r2SCAN run on monoclinic Gd₂OsO₇ in P2₁, No. 4 finished: maximum local magnetic moment = 6.83 μB, saturation magnetization = 0.00 T, energy of the lowest non-ferromagnetic order relative to the ferromagnetic state = -1.4 meV per magnetic atom
r2SCAN run on AuInTe2 in I-42d finished: magnetic moment = 0.0 μ_B/atom
an optimally tuned hybrid (PBE-based) run on tetragonal SiCO₄ in I-4, No. 82 finished: calculated E_g^dir − E_g (optimally tuned hybrid) = 0.38 eV, tuned short-range Hartree–Fock exchange fraction = 37.1 %, second central moment of the Wannier function used in the tuning procedure = 1.22 Å²
r2SCAN run on tetragonal RbNaHfF₆ in P4/nmm, No. 129 finished: ρ = 4.18 g/cm³, cohesion energy = 5.17 eV/atom
r2SCAN run on tetragonal K₂AgF₆ in I4/mmm, No. 139 finished: ρ = 3.52 g/cm³, cohesion energy = 3.09 eV/atom
r2SCAN+rVV10 run on tetragonal silver tetrabromomercurate in I-4, No. 82 finished: ρ = 5.80 g/cm³, formation energy with respect to competing phases = 55 meV/atom, cohesion energy = 2.28 eV/atom
r2SCAN+U run on Ba2Ni3Te2O12 in R3 finished: formation energy = -1.7 eV/atom
PBEsol run on orthorhombic lithium orthoplumbate in Cmcm, No. 63 finished: V/N = 11 Å³ per atom; vs experiment: volume = 10.99 Å³/atom (diffraction)